At the GFN1-xTB (tight binding) level, InGaN2 (space group P3m1) (+1% biaxial strain in the (10-10) plane) shows a volume of 15.2 Å^3/atom.

According to PW91, Al2NiRu (space group P4/mmm) has a lowest zone-center optical phonon frequency (negative if imaginary) of 163.2 1/cm.

According to PBEsol, ordered AgAlSe0.5S1.5 (space group C2) ((001) biaxial strain, ε = +1.5%) has a unit-cell edge length a of 12.15 Å, a unit cell dimension b of 5.742 Å, a c-axis length of 5.643 Å, a density of 4.255 g/cm³, a mean NN distance of 2.348 Å and a distance from silver to the closest atom in its first coordination shell of 2.504 Å.

At the PBEsol level, wurtzite GaAs shows a density of 5.300 g/cm³, a mean NN distance of 2.448 Å, a unit-cell edge length a of 3.990 Å, a c-axis length of 6.575 Å and a smallest separation between any gallium atom and another atom of 2.448 Å. As measured, it has a = 3.989, c = 6.564 Å (powder). As measured, GaAs (zincblende, F-43m) has a density of 5.36 g/cm³.

At the r2SCAN level, GaMo3 (space group Cmmm) shows a density of 9.570 g/cm³, a mean NN distance of 2.686 Å, a unit-cell edge length a of 3.195 Å, a unit cell dimension b of 4.476 Å, a c-axis length of 8.677 Å and an average distance from the Mo site to its 14 nearest neighbors of 2.905 Å.

At the PBE level, a sheet of Ni2SeTe (+2.4% uniaxial strain along a shortest lattice vector, other dimensions held) (remark: doubtful) shows a work function of 4.90 eV.

According to r2SCAN, SnHfSi2O8 (space group I-4m2) has a ΔHf of -2.88 eV/atom.

According to PBE, WAlGaO6 (space group P-42_1m) has a second-order elastic constant C13 of 131.4 GPa, a second-order elastic constant C33 of 440.7 GPa and a second-order elastic constant C44 of 109.7 GPa.

According to optB88-vdW, Zn2CdS2Se (space group I-4m2) (uniaxial [100] strain of +1%) has a strain energy of 0.483 meV atom⁻¹ and a uniaxial stress (+ tensile, − compressive) of 0.653 GPa.

At the rev-vdW-DF2 level, WAsI (space group P-6m2) shows a volume of 21.5 Å^3/atom.

At the PBEsol level, Ga2AlAs2Sb (space group P3m1) (+1.5% uniaxial strain along [11-20], other dimensions held) (remark: without LO-TO splitting) shows a maximum zone-center phonon frequency (no LO-TO splitting) of 325 1/cm.

According to GW (G0W0 from PBE), ordered In0.5Al0.5N (space group P3m1) ((0001) biaxial strain, ε = -1%) has a calculated electronic band gap of 1.68 eV. Measurements on In0.5Al0.5N (alloy, wurtzite, P63mc) find an optical gap of 2.56 eV (film, sputtered on sapphire, degenerate n-type 10^20-10^21 cm-3, Burstein-Moss shifted).